Simulation summary

* Sc₃Si₅ (P6̄2m, No. 189): PET-OMAD-S (machine-learned potential) bulk elastic modulus 101 GPa
* In₅GeSe₃S (Cm, No. 8): PET-OMat-S (machine-learned potential) bulk elastic modulus 41 GPa
* CsRb2MgBr5 (Immm): MACE-MPA-0 (machine-learned potential) bulk elastic modulus 13 GPa
* Al₅RhRu₄ (P4/m, No. 83): SevenNet-l3i5 (machine-learned potential) bulk elastic modulus 208 GPa
* ordered MnAlSi₀.₂₅Ge₀.₇₅ (I4mm, No. 107): PET-OMat-S (machine-learned potential) bulk elastic modulus 122 GPa
* magnesium thioaluminate (I4̄2m, No. 121): PET-OMat-S+D3(BJ) (machine-learned potential) bulk elastic modulus 47 GPa
* BeZnCd2SeTe3 (Cm): DFT-r2SCAN bulk elastic modulus 48 GPa
* indium monotelluride (C2/m, No. 12): r2SCAN+D3(BJ) bulk elastic modulus 22 GPa; vs experiment: InTe (I4/mcm): bulk modulus = 28.7 GPa (high-pressure diffraction)
* ordered AgCl₀.₅I₀.₅ (I4̄2d, No. 122): DFT-PBEsol bulk elastic modulus 36 GPa
* GaCoRhNb (I4̄m2, No. 119): HISS bulk elastic modulus 236 GPa
* AgPtF₆ (P3̄1c, No. 163): DFT-PBEsol bulk elastic modulus 30 GPa
* Y3PtGa3Sn2 (P-62m): MACE-MPA-0 (machine-learned potential) bulk elastic modulus 69 GPa